Computed values

Crystal, Symmetry, System, Functional, Remark, Result, observed
BiCoF6, "P2/c, no. 13", transition: Néel, r²SCAN+U fit to orders, -, Néel temperature in the mean-field approximation from a fit to the energies of magnetic configurations 50 K; Weiss constant from a fit to ordered spin states -60 K; magnon band width W_mag (fit to spin configurations) 7 meV; magnon velocity from energy mapping 5.4 km/s, -
HoAu6, "R-3, no. 148", -, vdW-DF3-opt2, -, density 17.32 g/cm^3; DOS(E_F) 0.305 per eV per atom, -
ZrSF, "P4/nmm, no. 129", -, DFT (PBE), -, net magnetization 0.15 μB per atom, -
Na2SnO2, "C2/m, no. 12", -, DFT (PBE), -, enthalpy of formation -1.40 eV per atom, -
Ho5In3, "C2/m, no. 12", -, DFT (r2SCAN), 4f moments left out, net magnetization 0.00 μB per atom, -
Tm3NiGe4, "Cc, no. 9", -, DFT (PBE), 4f moments left out, net magnetization 0.00 μB per atom, -
Ra2LaNbO6, "C2/m, no. 12", -, hybrid DFT (HSE06), -, volume 16.6 Å³/atom, -
TiCl3, R32, -, DFT (PBE), -, net magnetization 0.25 μB per atom, -
Sr3Fe8Ge2As6, Cmm2, -, DFT (r2SCAN), -, density 5.50 g/cm^3; cohesion energy 3.96 eV per atom; DOS(E_F) 0.405 per eV per atom, -
NbSb, P63/mmc, -, DFT (PBE), -, net magnetization 0.00 μB per atom, -
Mn2VReO6, "P21/c, no. 14", -, DFT (r2SCAN), -, volume 10.3 Å³/atom, -
SrZrSe2S, "Pnma, no. 62", "gap: HSE06, wavelength: 589, thickness: 500", "r²SCAN+rVV10 with independent particles and HSE06's gap, where absorption reaches 1 per μm", -, photon energy at α = 1 × 10⁴ cm⁻¹ 1.94 eV, -
Pt2Sb, "I4/mmm, no. 139", -, DFT (r2SCAN), -, volume 19.4 Å³/atom, -
ilmenite NiTiO3, "R-3, no. 148", -, r²SCAN+rVV10, -, enthalpy of formation -2.53 eV per atom, formation enthalpy -1202.4 kJ/mol (298 K)
CsScSe2, "C2/c, no. 15", -, r²SCAN+rVV10, -, enthalpy of formation -1.73 eV per atom, -
K3MoN3, "C2/m, no. 12", -, DFT (PBE), -, net magnetization 0.00 μB per atom, -
Cs2ScIO6, "Fm-3m, no. 225", -, hybrid DFT (HSE06), -, computed electronic band gap 3.08 eV, -
Cu2GaSe2I, "Cmc21, no. 36", -, r²SCAN+rVV10, -, volume 23.1 Å³/atom, -
SrCaVO4, "I4mm, no. 107", -, r²SCAN+U, -, density 4.51 g/cm^3; energy relative to competing phases 43 meV per atom, -
TiWC2, "R-3m, no. 166", -, DFT (PBE), -, net magnetization 0.00 μB per atom, -
YPt2Ga, "Pnma, no. 62", -, DFT (PBE), -, bulk modulus 129 GPa, -
NaAlTe2, "P3121, no. 152", -, HSEsol, -, volume 32.2 Å³/atom, -
Tl4PbTe3, "R-3m, no. 166", -, r²SCAN+rVV10, -, volume 34.5 Å³/atom, Tl4PbTe3 (I4/mcm): volume 31.96 Å³/atom (diffraction)
Mn7Cu2Bi8, "P-3m1, no. 164", transition: Curie, PBE linear response, -, Curie-Weiss temperature from linear response 645 K; energy width of the spin-wave dispersion from a linear-response (LR) calculation 135 meV, -
As3POS5, "P1, no. 1", -, r²SCAN+D4, -, computed electronic band gap 2.54 eV, -
MnTiF6, "R-3, no. 148", -, r²SCAN+U, -, volume 13.9 Å³/atom, -
melanothallite (Cu2OCl2), -, -, r²SCAN+rVV10, -, net magnetization 0.00 μB per atom, -
LiLuO2, "I41/amd, no. 141", -, hybrid DFT (HSE06), -, computed electronic band gap 5.87 eV, -
Li2MnH4, "Pbam, no. 55", -, DFT (r2SCAN), -, density 2.01 g/cm^3; energy relative to competing phases 34 meV per atom; cohesion energy 2.50 eV per atom, -
NaBPO4F, "Cc, no. 9", -, hybrid DFT (HSE06), -, computed electronic band gap 7.82 eV, -
MgIn2S4, "I-4, no. 82", -, DD-RSH-CAM with spin-orbit coupling, -, "computed bandgap difference (lowest direct − fundamental, DD-RSH-CAM) 0.00 eV", -
SrFeO3, P63/mmc, -, DFT (r2SCAN), -, net magnetization 0.67 μB per atom, "SrFeO3 (Pm-3m): saturation moment per atom 0.7 μB (in a saturating field, 4 K, pulsed-field magnetization along [111])"